Calculated properties

- tetragonal diiron boride (Fe2B) [I4/mcm]: LAK total magnetic moment per atom 1.56 μB/atom; vs measured: saturation moment per atom = 1.27 μB (extrapolated to 0 K)
- orthorhombic FePtMn [Imm2]: DFT-PBE (remark: not the ground state) total magnetic moment per atom 2.24 μB/atom
- wurtzite beryllium telluride, +0.75% biaxial strain in the (0001) plane: RPBE energy difference ΔE with respect to the unstrained lattice 0.842 meV/atom, average of the two in-plane principal stresses (tension taken as positive) 0.966 GPa
- monoclinic CoNi3Si8 [C2/m], +2% uniaxial strain along [010]: MS2 cell volume per atom 12.9 Å3/atom
- 1T-HfSe2 [P-3m1]: DFT (LDA) (remark: doubtful: the gap is so narrow that the bands may be crossed or inverted) calculated energy gap 0.03 eV; vs measured: band gap = 1.1 eV
- tetragonal CsNaPb2I6 [P4/mmm]: HSE06@PBE calculated energy gap 1.74 eV
- monoclinic HfPtS4 [P2/m], -1.2% biaxial strain in the (100) plane: rev-vdW-DF2 calculated smallest direct gap 0.856 eV
- Janus SnSSe, -2.4% biaxial strain in the (0001) plane: PBE+D3(BJ) cell length a 3.665 Å, unit-cell parameter c 6.039 Å, crystallographic density Dx 5.432 g/cm3, avg. NN distance rNN 2.618 Å, minimum first-shell distance around Sn 2.589 Å, d_max from Sn to its first coordination shell 2.677 Å
- Sn2Ge2S4TeSe3, atomically thin sheet: DFT-PBEsol calculated energy gap 0.00 eV
- monoclinic SnGeSiN4 [Pm], -2.4% biaxial strain in the (100) plane: PET-OMAD-S+D3(BJ) (machine-learned potential) cell volume per atom 12.4 Å3/atom
- orthorhombic AgH2AlCO5 [Imma]: MACE-MPA-0 (machine-learned potential) compression modulus 56 GPa
- tetragonal Sr3HfTi2O9 [P4/mmm], at 12 GPa: DFT-r2SCAN cell volume per atom 11.9 Å3/atom